How well do first-principles methods describe La5Sn3Cl (P63/mcm)?

### Lattice constant a
| source | value | notes |
|---|---|---|
| DFT-r2SCAN | 9.665 Å | calculated |
| experiment | 9.603 Å | - |

### Volume
| source | value | notes |
|---|---|---|
| DFT-PBEsol | 29.64 Å³/atom | calculated |
| DFT-r2SCAN | 31.22 Å³/atom | calculated |
| MACE-MPA-0 (machine-learned potential) | 31.18 Å³/atom | calculated |
| experiment | 30.57 Å³/atom | diffraction |

### Lattice constant c
| source | value | notes |
|---|---|---|
| DFT-r2SCAN | 6.954 Å | calculated |
| experiment | 6.89 Å | diffraction |